First-principles data

| formula | space group | case | functional | result | measured |
|---|---|---|---|---|---|
| ordered Sc$_{0.25}$Ga$_{0.25}$Al$_{0.5}$N | Pm | ordered, space group Pm, 62% unlike pairs | hybrid DFT (HSE06) | lattice constant a 5.095 Å; lattice constant b 3.221 Å; lattice constant c 5.629 Å; density 4.039 g/cm³; mean distance to the nearest neighbour 1.913 Å | - |
| Fe2PtNiN | P4/mmm | at 10 GPa | DFT (r2SCAN) | lattice constant a 3.798 Å; lattice constant c 3.742 Å; density 11.67 g/cm³; mean distance to the nearest neighbour 2.041 Å | - |
| Mg3MoN3 | Cmcm | -0.8% biaxial strain in the (001) plane | DFT (r2SCAN) | lattice constant a 8.332 Å; lattice constant b 8.612 Å; lattice constant c 4.441 Å; density 4.396 g/cm³; mean distance to the nearest neighbour 2.017 Å; shortest distance from Mg to its first shell of neighbours 2.106 Å | - |
| magnesium lead tin selenide (MgPbSn$_2$Se$_4$) | P2/m | - | DFT (r2SCAN) | lattice constant a 7.268 Å; lattice constant b 4.196 Å; lattice constant c 7.325 Å; density 6.176 g/cm³; mean distance to the nearest neighbour 2.914 Å; β of the conventional cell 109.2 ° | - |
| hafnium zirconium gallium antimonide (HfZr$_5$GaSb$_2$) | Amm2 | (001) plane strained biaxially by -3% | DFT (r2SCAN) | lattice constant a 3.809 Å; lattice constant b 12.79 Å; lattice constant c 7.792 Å; density 8.293 g/cm³; mean distance to the nearest neighbour 2.822 Å; shortest distance from Hf to its first shell of neighbours 2.667 Å | - |
| iridium germanide (IrGe) | Pnma | 3 GPa | DFT (r2SCAN) | lattice constant a 5.563 Å; lattice constant b 3.552 Å; lattice constant c 6.248 Å; density 14.25 g/cm³; mean distance to the nearest neighbour 2.476 Å; shortest distance from Ge to its first shell of neighbours 2.476 Å | IrGe (Pnma): a = 5.611, b = 3.49, c = 6.281 Å (diffraction, on the paper's own axes) |
| intermetallic La$_4$Ir$_3$Zn | Pmm2 | uniaxial strain ∥ [100]: +4.5% | DFT (r2SCAN) | lattice constant a 4.217 Å; lattice constant b 4.369 Å; lattice constant c 10.86 Å; density 9.939 g/cm³; mean distance to the nearest neighbour 2.835 Å; shortest distance from La to its first shell of neighbours 2.804 Å | - |
| Ti2PtPdGa2 | P-6m2 | - | DFT (r2SCAN) | lattice constant a 4.382 Å; lattice constant c 5.472 Å; density 9.796 g/cm³; mean distance to the nearest neighbour 2.595 Å | - |